Simulation summary

- Cs4Ni2Co2O9 (space group P-3m1, trigonal): r²SCAN heat of formation -1.29 eV per atom
- Ag2Se (space group R-3, rhombohedral): r²SCAN heat of formation -0.05 eV per atom; vs lab value: Ag2Se (P212121): formation enthalpy = -42.8 kJ/mol (at 298 K, by solid-state galvanic cell measurements)